compound & space group & system & theory & remark & result & experimental value \\
\hline
AuCuCs2Cl2Br4 & No. 139 & (1 0 0) face, 3.7-Å-thick slab & HSEsol & doubtful: it includes the strain energy of another functional's geometry & E_surf 0.13 J/m^2 & - \\
Ga8PAs7 & No. 8 & Si-on-Ga substitution (Si_Ga) (site 2 of 8), 1 in every 16 substituted & r2SCAN+rVV10 & doubtful: it includes the strain energy of another functional's geometry & substitution energy E_sub 1.61 eV & - \\
fcc gold & - & substitutional Ru atom (Ru_Au), 1 in every 27 substituted & r²SCAN & - & lattice parameter a 4.112 angstrom; average distance from the dopant site to its 12 nearest neighbors 2.877 angstrom; relative change in mean atomic volume -0.779 % & - \\
MgTeO4 & No. 13 & - & PET-OMat-S+D3(BJ) (machine-learned potential) & - & average volume per atom 11.2 Å3/atom & - \\
RhMg2Sr & No. 160 & (11-20) face, 6.9-Å-thick slab & HSE06 & - & E_vac − EF 3.10 eV & - \\
tetragonal V2ZnO4 & - & Li-on-vanadium substitution (Li_V), 1 in every 8 substituted & GGA-PBEsol & - & electronic DOS in a window of about ±0.4 eV centered on the Fermi energy 0.400 states/eV per atom; spin polarization P close to the Fermi level 53.42 %; net magnetic moment of the simulation cell (spin only) 3.95 μB; highest spin magnetic moment among all atomic sites 1.498 μB & - \\
W3NbS6Te2 & No. 156 & Cl-on-S substitution (Cl_S) (site 2 of 6), 1 in every 18 substituted & HSE06+D3(BJ) & - & substitution energy E_sub 0.53 eV & - \\
Zn2RbBO3Cl2 & No. 155 & Cd-on-Zn substitution (Cd_Zn), dopant: Cd, 7.14% & GGA-PBEsol & - & computed max. energy gap near EF 3.687 eV; computed highest occupied to lowest unoccupied eigenvalue gap 3.687 eV & undoped Zn2RbBO3Cl2 (R32): optical gap = 6.26 eV (UV absorption) \\
PdLa & No. 62 & Zr-on-La substitution (Zr_La), dopant: Zr, 12.5% & r²SCAN & - & lattice parameter a 7.309 angstrom; cell length b 4.741 angstrom; c-axis lattice parameter 5.696 angstrom; average distance from the dopant site to its 7 nearest neighbors 2.895 angstrom; relative change in mean atomic volume -3.450 % & - \\
Ti5AlSb2 & I4/mcm & - & HISS & - & computed bandgap 0.00 eV & - \\
LiMnIrO6 & P312 & (11-20) surface, 5.0 Å film & HSE06 & doubtful: it includes the strain energy of another functional's geometry & E_surf 0.45 J/m^2 & - \\
Mn2DyGe2 & No. 139 & (1 0 0) face, 7.8-Å-thick slab & PBEsol+SOC & - & E_surf 1.86 J/m^2 & - \\
CuAu2Pd5 & No. 55 & neutral Pd antisite on the Cu site (Pd_Cu), 32 atoms per supercell & SCAN+rVV10 & - & electronic DOS in a window of about ±0.4 eV centered on the Fermi energy 1.103 states/eV per atom & - \\
BaScAuS3 & P21/m & (010) surface, 7.8 Å film & r²SCAN & - & E_surf 0.40 J/m^2 & - \\
Sn2Al3CoSc3 & No. 157 & In-on-Al substitution (In_Al), 1 in every 9 substituted & optB88-vdW & doubtful: it includes the strain energy of another functional's geometry & substitution energy E_sub 0.71 eV & - \\
RuRhNi2 & I-4m2 & (100) surface, 3.6 Å film & GGA-PBEsol & - & E_surf 2.85 J/m^2 & - \\
Al2ZnAu2 & No. 59 & (0 1 0) face, 8.7-Å-thick slab & vdW-DF-cx & - & E_vac − EF 4.59 eV & - \\
Mg3Y3CuZnGa & P3 & neutral C interstitial, 27-atom cell & TM & - & electronic DOS in a window of about ±0.4 eV centered on the Fermi energy 0.715 states/eV per atom & - \\
Fe2EuP2 & No. 139 & (1 0 1) face, 3.5-Å-thick slab & PBEsol+U+SOC & - & E_vac − EF 4.68 eV & - \\
Nb3CoSb & P21/m & - & r²SCAN & - & bulk modulus B0 156 GPa & - \\
LaBa3O4 & No. 12 & - & OFR2 & - & electronic DOS in a window of about ±0.4 eV centered on the Fermi energy 0.243 states/eV per atom & - \\
FePtNi5 & R3m & Co substituting for Ni (site 3 of 5), 5% Co & GGA-PBEsol & - & lattice parameter a 2.555 angstrom; c-axis lattice parameter 42.52 angstrom; average distance from the dopant site to its 12 nearest neighbors 2.540 angstrom; relative change in mean atomic volume 0.099 % & - \\
chalcopyrite copper thiogallate & No. 122 & Sb-on-Cu substitution (Sb_Cu), 1 in every 8 substituted & DD-RSH-CAM & - & computed max. energy gap near EF 1.947 eV; computed highest occupied to lowest unoccupied eigenvalue gap 1.947 eV & undoped CuGaS2 (I-42d): band gap = 2.4 eV \\
triclinic La6OsI10 & P-1, no. 2 & neutral osmium-on-iodine antisite defect (site 4 of 5), 34 atoms/cell & GGA-PBEsol & - & net magnetic moment of the simulation cell (spin only) 1 μB; highest spin magnetic moment among all atomic sites 0.058 μB & - \\